At the optB88-vdW level, monoclinic BiSbTe2I2 (space group Pm, no. 6) shows an effective mass of electrons of 0.38 mₑ.

At the r2SCAN+SOC level, Cs2LiInCl6 (space group P-3m1) (remark: doubtful: it includes the strain energy of another functional's geometry) shows a heat of formation of -2.0 eV per atom.

At the HSE06 level, SiSn (space group P3m1) (-1.2% biaxial strain in the (10-10) plane) shows a density of states within about 0.2 eV of the Fermi energy of 0.117 states/eV per atom.

According to HSE06, tetragonal Al2CS (space group I-42d, no. 122) has a computed band-gap energy of 2.5 eV.

According to r2SCAN+D3(BJ), MgZnPt2O6 (space group R3) has a direction-averaged optical dielectric constant of 8.499 and a directionally averaged long-wavelength refractive index of 2.915.

At the optPBE-vdW level, orthorhombic Cu2SnTe3 (space group Imm2, no. 44) shows a computed band-gap energy of 0.0 eV.

At the HSE06 level, tetragonal Zr2N2O (space group I4/mmm, no. 139) (+1.6% biaxial strain in the (001) plane) shows a computed minimum vertical band gap of 2.856 eV.

According to r2SCAN+SOC, Pt2Si (space group I4/mmm) has an atomic volume of 15 Å³/atom. When it is measured, the volume is 15.49 Å³/atom (diffraction).

At the WC level, Cs2SeF2Cl4 (space group I4/mmm) shows a hole effective mass (harmonic mean over directions) of 1.887 mₑ.

According to EAM (force field), tetragonal Zr2TiAu (space group P4/mmm, no. 123) has a Hill shear modulus of 27.15 GPa, an E_VRH of 75.58 GPa, a c11 of 166.0 GPa, a c12 of 78.10 GPa, a c13 of 109.0 GPa and a c33 of 125.9 GPa.

According to SevenNet-0 (machine-learned potential), tetragonal TaGa2Al3 (space group P-4m2, no. 115) (on the lattice of HfGa2Al3) (remark: without LO-TO splitting) has a highest Γ-point phonon frequency of 275 cm^-1.

According to PET-OMat-S (machine-learned potential), tetragonal ScPtCu2 (space group P4/mmm, no. 123) (at 10 GPa) has an atomic volume of 14 Å³/atom.

At the HSE06 level, monoclinic LiHSe (space group Cc, no. 9) shows a computed minimum vertical band gap of 3.839 eV.

According to LDA, monoclinic AuCu (space group C2/m, no. 12) has a density of states within about 0.4 eV of the Fermi energy of 0.292 states/eV per atom.

At the revTPSS level, wurtzite AlN (space group P63mc) shows a computed band-gap energy of 4.1 eV. In the lab, AlN (P63mc) shows a band gap of 6.2 eV (2H, direct).

At the mTASK level, trigonal ZnSiN2 (space group P3m1, no. 156) (+0.75% uniaxial strain along [11-20]) shows a computed band-gap energy of 1.8 eV.